Calculated properties

According to SevenNet-l3i5 (machine-learned potential), SrGeP2O8 [C2/m] (-1.2% biaxial strain in the (001) plane) has a cell volume per atom of 12.5 Å^3/atom. In the lab, unstrained SrGeP2O8 (C2/c) shows a volume of 12.17 Å³/atom (293 K, diffraction).
At the BLYP level, ordered Ca2AsCl0.5I0.5 [No. 166] shows a cell volume per atom of 30.5 Å^3/atom.
At the r2SCAN meta-GGA level, ordered In0.6Al0.4P0.2Sb0.8 [No. 5] (+1.5% biaxial strain in the (001) plane) shows a cell volume per atom of 31.1 Å^3/atom.
At the r2SCAN meta-GGA level, ordered BaFeRhAs1.5P0.5 [No. 5] (at 4.5 GPa) shows a cell volume per atom of 19.2 Å^3/atom.
At the r2SCAN meta-GGA level, Ti4RuRh [No. 123] shows a cell volume per atom of 15.2 Å^3/atom.
At the DFT (PBEsol) level, CoNi3 [No. 139] shows a cell volume per atom of 10.4 Å^3/atom.
At the r2SCAN meta-GGA level, spinel nickel orthogermanate (at 2.5 GPa) shows a cell volume per atom of 9.8 Å^3/atom.
At the PET-OMat-S (machine-learned potential) level, Co2PtPd [No. 129] shows a cell volume per atom of 13.3 Å^3/atom.